Computed values

We ran PBEsol on beta-Sn3N4 [P63/m] and found that its C44 is 33.88 GPa, its Poisson's ratio (Hill) is 0.375, its empirical-model Hv is 4.737 GPa, its longitudinal sound speed in the polycrystalline material is 5.155 km/s, its speed of sound (shear waves, polycrystal) is 2.306 km/s and its Debye temperature (elastic) is 303.8 K. When Sn3N4 (Fd-3m) is measured, the Vickers hardness is 11 GPa (load 1 N).
We ran LDA on ordered MoS1.5Se0.5 [#8] (remark: doubtful) and found that its electron band mass is 0.63 m_0.
When a neutral P vacancy in zinc-blende BP [F-43m] (54-atom cell, P-rich) is calculated with PBEsol, the formation energy is 5.65 eV.
When a 2D sheet of 1T-hafnium diselenide [#164] (1-layer slab) is calculated with LDA, the theoretical lowest direct bandgap is 1.293 eV. Experimentally, bulk HfSe2 (1T, P-3m1) has a smallest direct gap of 2.02 eV (reflectivity).